First-principles data

DFT (PBE) gives the (100) surface plane of CoNiSi4 (space group C2/m) (6.2 Å thick film) (remark: doubtful) an average DOS within approximately ±0.2 eV of the Fermi level of 0.227 states/eV per atom.

r2SCAN+rVV10 gives Co2TiSnO6 (space group R3) (remark: doubtful) a direction-averaged hole mass mh (harmonic mean) of 5.818 m_e.

DFT (PBE) predicts that Bi_Sn in ordered Sn0.25Si0.75 (space group P2_1/m) (sublattice concentration 1/8) has an average DOS within approximately ±0.4 eV of the Fermi level of 0.223 states/eV per atom.

MACE-MPA-0 (machine-learned potential) predicts that Sc3InO6 (space group Pc) has a volume of 11.9 Å³ per atom.

PW91 predicts that AlInGa4Sb6 (space group Cm) has a theoretical band-gap energy of 0.00 eV.

MACE-MPA-0 (machine-learned potential) predicts that S substituting for C (site 1 of 2) in Hf5C3N2 (space group C2/m) (1 in 9) has a substitutional energy of -0.14 eV.

SevenNet-0 (machine-learned potential) gives In2GaPAs2 (space group P3m1) a volume of 26.6 Å³ per atom.

rev-vdW-DF2 predicts that ZnPb2SnO5 (space group P3m1) has a theoretical highest occupied to lowest unoccupied eigenvalue gap of 0.000 eV.

DFT-LDA predicts that a neutral Sb vacancy (site 2 of 3) in ScSb3Se4Te2 (space group Cm) (30-atom cell, from the pure elements) (remark: doubtful: it includes the strain energy of another functional's geometry) has a defect formation enthalpy ΔHf of 2.22 eV.

HSE06@PBE predicts that a two-dimensional crystal of InS has a CBM depth below vacuum of 4.10 eV.

HSE06 hybrid DFT gives a (001)-oriented slab of ordered Hf0.5Zr0.5O2 (~7 Å thick ({100} of the parent tetragonal lattice)) a theoretical lowest direct bandgap of 5.270 eV.

DFT-LDA gives Br_Se (site 3 of 3) in MoWSSe3 (space group P3m1) (sublattice concentration 1/12) a theoretical maximum bandgap in the neighbourhood of the Fermi energy of 0.486 eV and a theoretical highest occupied to lowest unoccupied eigenvalue gap of 0.000 eV.

DFT (PBEsol) predicts that the (010) surface plane of HfTa3 (space group Cmmm) (9.5 Å thick film) has an E_surf of 2.25 J/m^2.

GLLB-SC gives a two-dimensional crystal of Sb2S3 (space group C2/m) (2 monolayers) a theoretical lowest direct bandgap of 1.996 eV. In experiments on bulk Sb2S3 (Pnma), the smallest direct gap is 1.72 eV (single crystal, optical absorption).

BLYP predicts that B1 TaC has a volume of 11.6 Å³ per atom. Measurements on it find a volume of 11.04 Å³/atom (diffraction).

DFT (PBE) gives BaCa3Zn2N4 (space group Amm2) a volume of 18.2 Å³ per atom.

r2SCAN meta-GGA predicts that CoNiGeSi (space group P2_1/m) (remark: doubtful: it includes the strain energy of another functional's geometry) has an E_form of -0.30 eV per atom.

MACE-MPA-0 (machine-learned potential) predicts that Ni substituting for Li in LiSrSbS3 (space group P21/c) (1 in 4) has a substitutional energy of 2.51 eV.

GFN1-xTB (tight binding) gives P_Se (next to 3 Zr) in ZrMoSe4 (space group P-6m2) (sublattice concentration 1/16) (remark: doubtful: it relaxed to a cell whose proportions differ from the given one's by over 8%) an average DOS within approximately ±0.4 eV of the Fermi level of 0.342 states/eV per atom.

r2SCAN meta-GGA gives the (001) surface plane of BaNi2As2 (space group C2/m) (7.8 Å thick film) an average DOS within approximately ±0.2 eV of the Fermi level of 0.520 states/eV per atom.

r2SCAN meta-GGA predicts that a two-dimensional crystal of In3GaSe3S has a lattice constant a of 3.911 Å, a b of 6.808 Å, a mean NN distance of 2.543 Å, a thickness between the outermost atoms of 5.351 Å and a mean interatomic distance between sulfur and its 3 nearest neighbouring atoms of 2.465 Å.

GFN1-xTB (tight binding) predicts that ordered Si0.5Ge0.5C7 (space group Imm2) has a direction-averaged hole mass mh (harmonic mean) of 0.811 m_e, an isotropic shear modulus μ (Hill approximation) of 258.6 GPa, a modulus of elasticity (Hill average) of 632.4 GPa, a maximum zone-centre vibrational frequency of the computational cell of 1217 cm-1 and a SiC7–GeC7 mixing energy (Amm2 endmembers as reference) of -4.471 meV/atom.

optB88-vdW predicts that the (001) surface plane of rock-salt ZrC (space group Fm-3m) (4.7 Å thick film) (remark: doubtful) has a work function of 3.34 eV. As measured, ZrC (Fm-3m) has a work function of 3.8 eV.

DFT-LDA predicts that V_Al (q = 0) in In5Al2N7 (space group C2) (cell size N_atoms = 28) has a theoretical maximum bandgap in the neighbourhood of the Fermi energy of 0.315 eV and a theoretical highest occupied to lowest unoccupied eigenvalue gap of 0.315 eV.

DFT (PBE) gives Al_Sb (q = 0) in Al3AsSb2 (space group Cm) ((001)-oriented, in-plane biaxial strain of -1%, supercell size 30 atoms) (remark: doubtful) a net spin magnetisation per cell of 0.499 μ_B and a maximum spin magnetic moment on a single atom of 0.036 μ_B.

r2SCAN meta-GGA gives FeB4 (space group Pnnm) (remark: doubtful: it includes the strain energy of another functional's geometry) an E_form of -0.08 eV per atom.

DFT (PBE) gives the (0001) surface plane of Sc3Cd (space group P6_3/mmc) (7.8 Å thick film) a theoretical band-gap energy of 0.00 eV.

DFT (PBEsol) predicts that a neutral Hf vacancy (site 3 of 5) in GeHf5N8 (space group Pm) (28-atom cell) has a mean radial displacement of the defect's first coordination shell (positive outward) of 0.352 Å and a greatest distance moved by any host atom of 1.237 Å.

MACE-MPA-0 (machine-learned potential) predicts that P_As (q = 0) in In3P2As (space group P3m1) (24-atom supercell, referenced to the pure elements) has a defect formation enthalpy ΔHf of 0.00 eV.

DFT (PBEsol) predicts that Y2Sc4InGaN8 (space group Fmm2) has a density of 5.649 g cm⁻³, a mean NN distance of 2.194 Å, a lattice constant a of 6.497 Å, a b of 9.107 Å, a unit cell dimension c of 13.00 Å and a mean interatomic distance between indium and its 6 nearest neighbouring atoms of 2.369 Å.

r2SCAN meta-GGA predicts that the (100) surface plane of TiW (space group Cmmm) (7.8 Å thick film) has an average DOS within approximately ±0.2 eV of the Fermi level of 1.207 states/eV per atom.

DFT (PBE) gives the (110) surface plane of TaW2Mo2 (space group I4/mmm) (9.0 Å thick film) a work function of 4.61 eV.